DFT results

Calculations on ZrTiN2 in R-3m (-1% biaxial strain in the (0001) plane) with PET-OMat-S (machine-learned potential) yield a volume of 10.8 Å³ per atom.
With DFT-LDA, we obtain for Mn3CoNi8 in No. 123 a volume of 10.3 Å³ per atom.
Calculations on Cd2MgZnS2Se2 in No. 42 with DFT (PBE) yield a volume of 25.5 Å³ per atom.
Calculations on Ta3W2C5 in No. 139 (biaxial ε_∥ = -1.6%, (001) plane) with PET-OMAD-S (machine-learned potential) yield a volume of 10.4 Å³ per atom.
With DFT (PBEsol), we obtain for Ba2SbI in No. 156 a volume of 50.6 Å³ per atom.
With rev-vdW-DF2, we obtain for Ni2OSCl2 in No. 25 a volume of 16.8 Å³ per atom.
With optB88-vdW, we obtain for TiS2 in No. 164 a volume of 19.3 Å³ per atom. Measurements on TiS2 (P-3m1) find a volume of 19.14 Å³/atom (diffraction).
Calculations on CdZnS2 in No. 115 with r2SCAN meta-GGA yield a volume of 22.3 Å³ per atom.
With DFT (PBE), we obtain for NaCuH2Se2 in No. 49 a volume of 20.4 Å³ per atom.
Calculations on LiTi2Te4 in No. 227 with DFT (PBE) yield a volume of 27.7 Å³ per atom.
Calculations on 4H-SiC (biaxial ε_∥ = +3%, (0001) plane) with GFN1-xTB (tight binding) yield a volume of 11.9 Å³ per atom. Measurements on unstrained SiC (27-layer polytype, R3m) find a volume of 10.34 Å³/atom (diffraction).
With WC, we obtain for Ta3TiSi8 in No. 21 (+1.2% [010] uniaxial strain) a volume of 14.3 Å³ per atom.
Calculations on AgNa4Cl5 in No. 71 with DFT (PBEsol) yield a volume of 21.5 Å³ per atom.
With GFN1-xTB (tight binding), we obtain for In8PAs7 in No. 121 (biaxial ε_∥ = +0.75%, (110) plane) a volume of 28.1 Å³ per atom.
Calculations on hexagonal WO3 in No. 191 (-1.6% [0001] uniaxial strain) with DFT (PBEsol) yield a volume of 14.9 Å³ per atom. As measured, unstrained WO3 (P6/mmm) has a volume of 14.99 Å³/atom (diffraction).
With DFT (PBEsol), we obtain for marcasite-type RuAs2 in No. 58 (biaxial ε_∥ = +0.8%, (001) plane) a volume of 16.8 Å³ per atom. Measurements on unstrained RuAs2 (Pnnm) find a volume of 16.61 Å³/atom (diffraction).
With DFT (PBEsol), we obtain for Cd4SeS3 in No. 215 a volume of 25.6 Å³ per atom.
With DFT (PBE), we obtain for PtPd2NiGe4 in Pm (-1.5% biaxial strain in the (001) plane) a volume of 15.8 Å³ per atom.
Calculations on MgZnO2 in P3m1 (at 7.5 GPa) with DFT (PBE) yield a volume of 11.6 Å³ per atom.
With rVV10, we obtain for Ti4SSe4Te3 in No. 6 a volume of 24.2 Å³ per atom.
Calculations on Y2In3AlN6 in No. 8 with AM05 yield a volume of 12.6 Å³ per atom.
With PW91, we obtain for rhombohedral BaTiO3 (-1.5% [0001] uniaxial strain) a volume of 13.3 Å³ per atom. Experiment gives unstrained BaTiO3 (R3m) a volume of 12.85 Å³/atom (diffraction).
With SevenNet-l3i5+D3(BJ) (machine-learned potential), we obtain for rhombohedral LaAlO3 in R-3c a volume of 10.9 Å³ per atom. As measured, LaAlO3 (R-3c) has a volume of 11.05 Å³/atom (diffraction).
With GFN1-xTB (tight binding), we obtain for TiW2MoS8 in No. 25 a volume of 17.1 Å³ per atom.
Calculations on LaFe3Sn2 in No. 191 (biaxial ε_∥ = -0.8%, (0001) plane) with MACE-MPA-0 (machine-learned potential) yield a volume of 19.0 Å³ per atom.
With DFT (PBE), we obtain for CoNiGeSi in P21 (+2.4% uniaxial strain along [010]) a volume of 12.1 Å³ per atom.
Calculations on InCuGa2O4 in No. 187 with MACE-MPA-0 (machine-learned potential) yield a volume of 12.4 Å³ per atom.
With DFT (PBEsol), we obtain for Rb2O6IBr in No. 160 (biaxial ε_∥ = +1.5%, (10-10) plane) a volume of 18.4 Å³ per atom.
Calculations on TiMo in No. 65 (-0.5% [010] uniaxial strain) with EAM (force field) (remark: doubtful: it relaxed to a cell whose proportions differ from the given one's by over 8%) yield a volume of 16.5 Å³ per atom.
With PET-MAD-S 1.6 (machine-learned potential), we obtain for B2 AuZn (biaxial ε_∥ = -1%, (001) plane) a volume of 15.6 Å³ per atom. In experiments on unstrained AuZn (Pm-3m), the volume is 15.48 Å³/atom (diffraction).
Calculations on TaAl in No. 65 with PET-OMat-S (machine-learned potential) (remark: doubtful: it relaxed to a cell whose proportions differ from the given one's by over 8%) yield a volume of 16.8 Å³ per atom.
With DFT (PBEsol), we obtain for LaSbIn2O6 in P-3m1 (at 3 GPa) a volume of 14.7 Å³ per atom.